ordered In0.6Ga0.4N (R3m) by r²SCAN+SOC (remark: doubtful: the gap is so narrow that the bands may be inverted) => directionally averaged hole effective mass (harmonic mean) 0.102 m_0
alpha-Si3N4, +0.8% uniaxial strain along [0001] by GGA-PBEsol => conduction-band effective mass 0.70 m_0; vs observed: Si3N4 (amorphous): electron mass 0.5 m_e (film, approximate value)
Co2IrRu (C2/m), +1.6% uniaxial strain along [010], other dimensions held by GGA-PBE => N(E) within ~0.2 eV of EF 1.495 states/eV per atom, average vF 3.221 10⁵ m/s, near-EF spin polarization -10.14 %, maximum site-projected spin moment 1.296 μB, strain energy 4.583 meV per atom, applied uniaxial stress (σ > 0 for tension) 7.182 GPa
As2S3 (C2/m) by PBE+D3(BJ) => mean first-shell distance at the S site 2.570 Å
BC8 Ge by GGA-PBEsol => ρ 5.786 g/cm^3, average nearest-neighbor distance ⟨dNN⟩ 2.453 Å, lattice parameter a 6.935 Å, shortest Ge nearest-neighbor distance 2.453 Å; vs observed: density 5846 kg/m³ (δ, cubic, metastable, decompressed from high pressure), a = 6.932 Å (BC8, 298 K, metastable, recovered from high pressure, powder X-ray diffraction)
B2NP (R3m) by r2SCAN meta-GGA => conduction-band effective mass 0.40 m_0
NbNiSi (F-43m), -2.25% biaxial strain in the (111) plane by r2SCAN meta-GGA => N(E) within ~0.2 eV of EF 0.816 states/eV per atom, average vF 3.446 10⁵ m/s
zincblende CdS (F-43m), +1.5% biaxial strain in the (110) plane by PET-OMat-S (machine-learned potential) => atomic volume 26.6 A^3/atom; vs observed: unstrained CdS (F-43m): volume 24.81 Å³/atom (diffraction)